Task: estimate the PBEsol+U result for Ba2TiOS3 (space group Immm) (in the Ba2HfOS3 lattice).
Answer: lowest optical phonon at the zone centre (negative if imaginary) -441.2 cm⁻¹

Q: What does AM05 give for Mg2Pd2Al (space group Immm) (uniaxial strain ∥ [001]: +0.5%)?
A: The density of states within about 0.2 eV of the Fermi level is 0.380 states/eV per atom.

Q: What does Stillinger-Weber (force field) give for Zn3CdSSe2Te (space group P1) (uniaxial strain ∥ [001]: +0.8%)?
A: The volume is 25 Å³ per atom.

Q: What does HSE06 hybrid DFT give for BaCu3O4 (space group Cmmm) (+1% biaxial strain in the (010) plane) (remark: doubtful)?
A: The theoretical band gap is 2.7 eV.

Q: What does r2SCAN+rVV10 give for ZrMoSe3Te (space group P3m1) (under +3% shear between [1-100] and [0001]) (remark: without LO-TO splitting)?
A: The highest zone-center phonon frequency is 298 cm⁻¹.

Task: estimate the r2SCAN meta-GGA result for La2ZnIn (space group Pmm2).
Answer: lattice constant a 3.922 Å, lattice constant b 5.180 Å, lattice constant c 5.538 Å, density 6.760 g/cm³ and mean distance to the nearest neighbour 3.270 Å

Q: What does r2SCAN+rVV10 give for BaGe2I6 (space group R-3m) (remark: without LO-TO splitting)?
A: The highest zone-center phonon frequency is 165 cm⁻¹.

Q: What does WC give for Ga6ScAlO12 (space group R-3)?
A: The hole mass (harmonic mean over directions) is 2.211 m_e.

Task: estimate the DFT (PBEsol) result for CsKTiF6 (space group P312).
Answer: mean electronic relative permittivity 2.033, long-wavelength refractive index (mean over directions) 1.426 and birefringence (extraordinary less ordinary index) -0.022

Q: What does HSE06 hybrid DFT give for Pb6SeTe5 (space group C2/m) (remark: doubtful)?
A: The mean electron effective mass is 0.15 electron masses.

Task: estimate the HSE06 hybrid DFT result for MgHgTe2 (space group P-4m2).
Answer: theoretical band gap 1.4 eV

Q: What does HSE06 hybrid DFT give for Be2SnSiAs4 (space group I-4) (under biaxial strain of +1.6% in the (110) plane, other dimensions fixed)?
A: The theoretical smallest direct gap is 1.634 eV, the energy relative to the unstrained cell is 6.067 meV/atom and the mean in-plane stress, positive in tension is 2.873 GPa.

Task: estimate the r2SCAN+rVV10 result for CdTiBr6 (space group R-3).
Answer: hole mass (harmonic mean over directions) 0.917 m_e

Task: estimate the AM05 result for Au2CrO2 (space group P-3m1) ((0001) plane strained biaxially by +1%) (remark: doubtful).
Answer: density of states within about 0.2 eV of the Fermi level 0.477 states/eV per atom

Task: estimate the DFT (PBEsol) result for HfAuGa (space group F-43m).
Answer: mean electron effective mass 0.37 electron masses

Task: estimate the SevenNet-0 (machine-learned potential) result for CsCO3 (space group R-3c) (remark: without LO-TO splitting).
Answer: highest zone-center phonon frequency 1351 cm⁻¹

Task: estimate the HISS result for BeSnGe2P4 (space group I-4).
Answer: density of states within about 0.2 eV of the Fermi level 0.370 states/eV per atom

Task: estimate the r2SCAN meta-GGA result for AlGa3GeO8 (space group Cm) (remark: without LO-TO splitting).
Answer: highest zone-center phonon frequency 832 cm⁻¹

Task: estimate the vdW-DF3-opt2 result for Ti2TaVGe2 (space group P-4m2).
Answer: formation energy -0.5 eV per atom

Task: estimate the PET-OMAD-S (machine-learned potential) result for cinnabar HgTe ((11-20) plane strained biaxially by -1%) (remark: without LO-TO splitting).
Answer: highest zone-center phonon frequency 170 cm⁻¹
Experiment gives HgTe (zinc blende, F-43m) a highest zone-centre phonon of 116 cm⁻¹ (film, 1.5 K, resonant Raman scattering).

Q: What does MACE-MPA-0 (machine-learned potential) give for MgSnPAs (space group R3m)?
A: The shear modulus (Hill average) is 13.77 GPa, the Young's modulus (Hill average) is 37.63 GPa, the elastic constant C11 is 83.52 GPa, the elastic constant C12 is 46.96 GPa, the elastic constant C13 is 25.95 GPa and the elastic constant C33 is 67.25 GPa.

Task: estimate the HSE06 hybrid DFT result for Pb2InTaO6 (space group P4/mmm).
Answer: volume 14 Å³ per atom

Q: What does r2SCAN meta-GGA give for CaLu2Au3 (space group P4/mmm)?
A: The density of states within about 0.2 eV of the Fermi level is 0.559 states/eV per atom, the Drude plasma energy (mean over directions) is 5.492 eV, the Drude plasma energy (in the basal plane) is 6.035 eV, the Drude plasma energy (along c) is 4.197 eV, the resistivity times mean free path, ρλ (mean over directions) is 12.59 10⁻¹⁶ Ω m² and the resistivity times mean free path, ρλ (in the basal plane) is 11.02 10⁻¹⁶ Ω m².

Q: What does HSE06 hybrid DFT give for NiAs-type AlAs (space group P63/mmc) (+2% uniaxial strain along [0001]) (remark: without LO-TO splitting)?
A: The highest zone-center phonon frequency is 383 cm⁻¹.
Measurements on unstrained AlAs (zinc blende, F-43m) find a highest zone-centre phonon of 363 cm⁻¹ (Raman).